First-principles data

According to r2SCAN+U, Fe3O4 (I212121, No. 24) has a largest local moment of 3.93 Bohr magnetons, a magnetization of 0.62 T and an energy of the lowest non-ferromagnetic order relative to the ferromagnetic state of -178 meV per magnetic atom. As measured, Fe3O4 (Fd-3m) has an ordered moment of 3.82 μB (single crystal, for Fe, 298 K, A (tetrahedral) site, 1.2% Ti, room temperature uncertain). As measured, Fe3O4 (spinel, Fd-3m) has a saturation magnetisation of 0.6 T (293 K). According to DFT-HSE06, Cs2TiBr6 (Fm-3m) has a calculated energy band gap of 2.7 eV. Experiment gives it an optical gap of 1.9 eV (powder, diffuse reflectance).